Calculated properties

| Formula | Space group | Case | lab value | Functional | Result |
|---|---|---|---|---|---|
| Y₂Se₂Te | Immm | - | - | r²SCAN | cell length a 4.247 Å; lattice constant b 5.645 Å; unit-cell edge length c 13.45 Å; crystallographic density Dx 4.773 g/cm^3; average nearest-neighbor distance ⟨dNN⟩ 2.893 Å |
| NiB | Cmcm | - | a = 2.925, b = 7.396, c = 2.966 Å (diffraction, on the paper's own axes), density 7.13 g/cm³ (CrB type) | r²SCAN | cell length a 2.916 Å; lattice constant b 7.309 Å; unit-cell edge length c 2.966 Å; crystallographic density Dx 7.304 g/cm^3; average nearest-neighbor distance ⟨dNN⟩ 1.935 Å |
| SnC | P4₂/mnm | -0.5% strain applied along the [001] axis | - | r²SCAN | cell length a 6.156 Å; unit-cell edge length c 3.548 Å; crystallographic density Dx 6.458 g/cm^3; average nearest-neighbor distance ⟨dNN⟩ 2.154 Å; shortest C–X distance (X in the first shell) 2.154 Å; maximum first-shell bond length around carbon 2.214 Å |
| BiMgRb | P4/nmm | - | - | HSE06 | cell length a 4.972 Å; unit-cell edge length c 8.756 Å; crystallographic density Dx 4.890 g/cm^3; average nearest-neighbor distance ⟨dNN⟩ 3.260 Å; average distance from Rb to its 9 nearest neighbors 3.869 Å |
| Mg4LaY | F-43m | - | - | r²SCAN | cell length a 8.670 Å; crystallographic density Dx 3.313 g/cm^3; average nearest-neighbor distance ⟨dNN⟩ 3.236 Å |
| ZnCdMg₄O₆ | C2/m | - | - | HSE06 | cell length a 15.88 Å; lattice constant b 3.038 Å; unit-cell edge length c 5.281 Å; crystallographic density Dx 5.125 g/cm^3; average nearest-neighbor distance ⟨dNN⟩ 2.111 Å; angle β between the conventional lattice vectors a and c 109.3 ° |
| CaIn3 | Pm-3m | - | - | PBEsol | cell length a 4.636 Å; crystallographic density Dx 6.409 g/cm^3; average nearest-neighbor distance ⟨dNN⟩ 3.278 Å |
| Ti3Pt | Pm-3n | -1% biaxial strain in the (111) plane | unstrained Ti3Pt (A15, Pm-3n): a = 5.034 Å | r²SCAN | cell length a 5.008 Å; crystallographic density Dx 8.960 g/cm^3; average nearest-neighbor distance ⟨dNN⟩ 2.572 Å; shortest Pt–X distance (X in the first shell) 2.778 Å; maximum first-shell bond length around platinum 2.821 Å; perpendicular strain ε⊥ along the (111) normal 1.113 % |